According to r²SCAN+rVV10, CdZn4Se4Te in Imm2, orthorhombic (pressure: 2 GPa) has a calculated band gap of 1.26 eV.
According to HSEsol, In3Ga2As4P in Cm, monoclinic has a calculated band gap of 0.81 eV.
At the DFT-r2SCAN level, MgHgSeTe in R3m, rhombohedral shows a calculated band gap of 0.67 eV.
According to DFT-HSE06, K2NiF4-type Ba2ZrO4 (under uniaxial strain of +1% in the [100] direction) has a calculated band gap of 4.54 eV.
At the DFT-HSE06 level, BaMnAs in P4/nmm, tetragonal (remark: doubtful: it relaxed to a cell whose proportions differ from the given one's by over 8%) shows a calculated band gap of 0.00 eV.
According to DFT-r2SCAN, Y2Si2Se7 in C2/m, monoclinic has a calculated band gap of 0.85 eV.
At the DFT-HSE06 level, PbNi2Sn2O7 in I4/mmm, tetragonal (remark: not the ground state) shows a calculated band gap of 2.88 eV.
At the RS-DDH level, InAlP2 in R3m shows a calculated band gap of 1.96 eV. Experiment gives Al0.5In0.5P (alloy, F-43m) a smallest direct gap of 2.69 eV (film, 5 K).